{"formula": "Mn2ZnAs2", "sg": "P-3m1", "xc": "HSEsol", "calculated E_g (direct) [eV]": 1.30}
{"formula": "monoclinic GaTe", "sg": "C2/m", "case": "on the r2SCAN+rVV10 structure", "expt.": "band gap 1.66 eV (monoclinic layered, photoluminescence)", "xc": "G0W0@r2SCAN", "calculated E_g (direct) [eV]": 1.93}
{"formula": "eitelite Na2Mg(CO3)2", "xc": "BEEF-vdW", "calculated E_g (direct) [eV]": 4.76}
{"formula": "cubic ZnSc2S4", "sg": "Fd-3m, no. 227", "case": "on the r2SCAN structure", "expt.": "band gap 2.07 eV (powder, diffuse reflectance)", "xc": "mTASK", "calculated E_g (direct) [eV]": 1.70}
{"formula": "monoclinic Li2In2GeS6", "sg": "Cc, no. 9", "case": "on the r2SCAN structure", "expt.": "band gap 3.45 eV", "xc": "r2SCANh", "calculated E_g (direct) [eV]": 3.11}
{"formula": "orthorhombic Sr(N3)2", "sg": "Fddd, no. 70", "xc": "PBEsol", "calculated E_g (direct) [eV]": 3.67}
{"formula": "PbCl2-type ThS2", "sg": "Pnma, no. 62", "xc": "PBE0", "calculated E_g (direct) [eV]": 2.46}
{"formula": "tetragonal HgF", "sg": "I4/mmm, no. 139", "xc": "HSE06", "calculated E_g (direct) [eV]": 3.89}